{"compound": "B2 ZnY", "space_group": "Pm-3m", "method": "PBE", "bulk elastic modulus [GPa]": 57, "observed": "bulk modulus = 64.2 GPa (single crystal, from single-crystal elastic constants)"}
{"compound": "Ca2TiSiO6", "space_group": "P4/mmm", "method": "PBEsol", "bulk elastic modulus [GPa]": 202, "observed": "Ca2TiSiO6 (Fm-3m): bulk modulus = 185 GPa (in situ X-ray diffraction equation of state)"}
{"compound": "In6N5P", "space_group": "P3m1", "method": "PBEsol", "bulk elastic modulus [GPa]": 116}
{"compound": "CsCl-type AlSc", "system": "with the lattice vectors of ScPt", "method": "LDA", "bulk elastic modulus [GPa]": 115}
{"compound": "AgRu₂Ta", "space_group": "Fm-3m", "method": "MACE-MPA-0 (machine-learned potential)", "bulk elastic modulus [GPa]": 221}
{"compound": "Co₆WTi", "space_group": "P4/mmm", "method": "MACE-MPA-0 (machine-learned potential)", "bulk elastic modulus [GPa]": 220}
{"compound": "SnSiGe2", "space_group": "P-4m2", "method": "PBEsol", "remark": "doubtful: differences from other cells or methods may come from unequal k-meshes, smearings or other settings", "bulk elastic modulus [GPa]": 64}
{"compound": "Al₄BaSi₃", "space_group": "P4/mmm", "system": "with the lattice vectors of BaMg₄Si₃", "method": "SevenNet-l3i5 (machine-learned potential)", "bulk elastic modulus [GPa]": 22}